DFT results

crystal & space group & case & theory & remark & result & experiment \\
\hline
LiZn$_{3}$ & P6$_{3}$/mmc & (0001) face, 4.3 Å film & r²SCAN & - & E$_{surf}$ 0.8 J/m2 & - \\
Zr2CS MAX phase & P63/mmc & neutral S vacancy, 32-atom cell, from the pure elements & PET-OMAD-S (machine-learned potential) & - & energy of formation 4.1 eV & - \\
RhF$_{3}$ & R-3c & - & BLYP & doubtful: it includes the strain energy of another functional's geometry & E$_{form}$ -1.7 eV atom⁻¹ & formation enthalpy -143.6 kcal/mol (298 K) \\
ordered ZrSnSe$_{0.5}$S$_{3.5}$ & - & isolated sheet & HSE & - & ionisation energy 7.1 eV & - \\
TaMn & Cmmm & - & LDA & - & magnetic moment per atom 0.2 μ_B/atom & - \\
Fe$_{2}$RhCo & Cmcm & (001) face, 8.3 Å film & LDA (VWN) & - & magnetic moment per atom 2.1 μ_B/atom & - \\
W2MoTeO12 & P1 & - & r²SCAN & doubtful: the cell and its end members may not have kept one structure & enthalpy of mixing ΔH$_{mix}$ from the P21 end members WMoO$_{6}$ and WTeO$_{6}$ 3.455 meV atom⁻¹ & - \\
MnBi$_{2}$Se$_{2}$Te$_{2}$ & R-3m & isolated sheet, 1 layer & LDA & - & E$_{vac}$ − E$_{CBM}$ 4.1 eV & - \\
ordered Hf$_{0.5}$Ti$_{0.5}$O$_{2}$ & P2$_{1}$ & neutral $\mathrm{V_{O}}$ (site 3 of 4), 24-atom cell & vdW-DF & - & computed max. energy gap near E$_{F}$ 2.425 eV; computed gap between the highest occupied and lowest unoccupied levels 0.034 eV & Hf0.5Ti0.5O2 (orthorhombic, Pbcn): optical gap 3.42 eV (nanostructure, nanocrystalline sputtered film, allowed indirect transition, optical transmission) \\
rock-salt CdSe & - & (110) face, 6.0 Å film & r²SCAN & - & E$_{surf}$ 0.7 J/m2 & - \\
Ca$_{2}$Ti$_{2}$MnO$_{8}$ & C2/m & (110) face, 10.4 Å film & optB88-vdW & - & E$_{vac}$ − E$_{CBM}$ 3.7 eV & - \\
Ru2RhNiAl4 & Pmm2 & neutral Ni-on-Al antisite (next to 6 Al, 2 Rh and 6 Ru), 32-atom cell & r²SCAN & - & density of states within about 0.4 eV of the Fermi energy 0.329 states/eV per atom & - \\
Bi$_{4}$Sb$_{2}$STe$_{8}$ & C2/m & isolated sheet, 1 layer & GGA-PBE & - & ionisation energy 5.1 eV & - \\
TaReS4 & Pm & sheet, 1 layer & LDA & - & ionisation energy 5.7 eV & - \\
β-MoGe$_{2}$ & I4/mmm & - & r²SCAN & - & density of states within about 0.4 eV of the Fermi energy 0.221 states/eV per atom & - \\
3C-AlN & - & (110) face, 6.2 Å film & PBEsol+D3 & - & E$_{vac}$ − E$_{CBM}$ 3.3 eV & AlN (phase not stated): electron affinity 1.9 eV (clean surface, approximate) \\
Nb2CN & P3m1 & (11-20) surface, 6.5 Å film & GGA-PBEsol & - & work function φ 3.8 eV & - \\
GeBi2Se4 & R3m & - & rVV10 & - & computed lowest direct bandgap 0.448 eV & - \\
SiGe$_{5}$P$_{6}$ & - & isolated sheet & PBEsol+D3 & doubtful: the result may have an error that comes from the set-up or the analysis & ionisation energy 5.6 eV & - \\
PdSe$_{2}$ & Pa-3 & (001) face, 9.3 Å film & GGA-PBEsol & doubtful: it includes the strain energy of another functional's geometry & E$_{surf}$ 0.5 J/m2 & - \\
Ga$_{3}$Al$_{3}$As$_{5}$Sb & P3m1 & neutral $\mathrm{Al_{i}}$, 36-atom cell, from the pure elements & PBE+D3 & doubtful: it includes the strain energy of another functional's geometry & energy of formation 2.3 eV & - \\
Sc2Ge2Te5 & P-3m1 & - & HSE & - & computed max. energy gap near E$_{F}$ 1.030 eV; computed gap between the highest occupied and lowest unoccupied levels 1.030 eV & - \\
Ca$_{3}$MgCdO$_{5}$ & Imm2 & - & GGA-PBEsol & doubtful & directional harmonic mean hole mass ⟨1/m$_{h}$*⟩⁻¹ 1.742 m₀ & - \\
In$_{3}$AsSb$_{2}$ & I-4m2 & - & LAK & doubtful: it includes the strain energy of another functional's geometry & E$_{form}$ -0.3 eV atom⁻¹ & - \\
B20-type MnGe & - & (001) face, 9.4 Å film & GGA-PBEsol & doubtful & density of states within about 0.2 eV of the Fermi energy 0.729 states/eV per atom & - \\
SrZn$_{2}$Ag & P4/mmm & (110) face, 9.7 Å film & GGA-PBEsol & - & work function φ 3.0 eV & - \\
Zr$_{2}$Co$_{6}$Cu$_{6}$P$_{7}$ & Pm & - & PET-OMat-S (machine-learned potential) & - & Hill-averaged shear modulus G$_{H}$ 54.88 GPa; Hill Young's modulus E$_{H}$ 146.2 GPa & - \\
ScFeGe & P31m & Cr substituting for Fe, 1 in 9 & GGA-PBE & - & length of lattice vector a 6.527 Å; cell length c 3.948 Å; mean distance between the dopant and its 6 nearest neighbours 2.587 Å; relative variation of the volume per atom 0.876 % & - \\
LiAg3 & I4/mmm & (100) surface, 8.0 Å film & GGA-PBEsol & doubtful: the k-mesh, or the interpolation on it, may be too coarse & density of states within about 0.2 eV of the Fermi energy 0.443 states/eV per atom & - \\
Na$_{2}$MgCl$_{4}$ & Pbam & (100) face, 17.2 Å film & GGA-PBEsol & - & E$_{vac}$ − E$_{CBM}$ 2.8 eV & - \\
A7 Sb & - & - & PET-MAD-S 1.6 (machine-learned potential) & - & mean atomic volume 32 A^3/atom & volume 29.96 Å³/atom (4 K, diffraction) \\
Ga3PAs2 & P3m1 & neutral O interstitial, under -0.75% of biaxial strain in the (0001) plane ({111} on the underlying cubic axes), 24-atom cell, from the pure elements & GGA-PBEsol & doubtful: it includes the strain energy of another functional's geometry & energy of formation -1.7 eV & - \\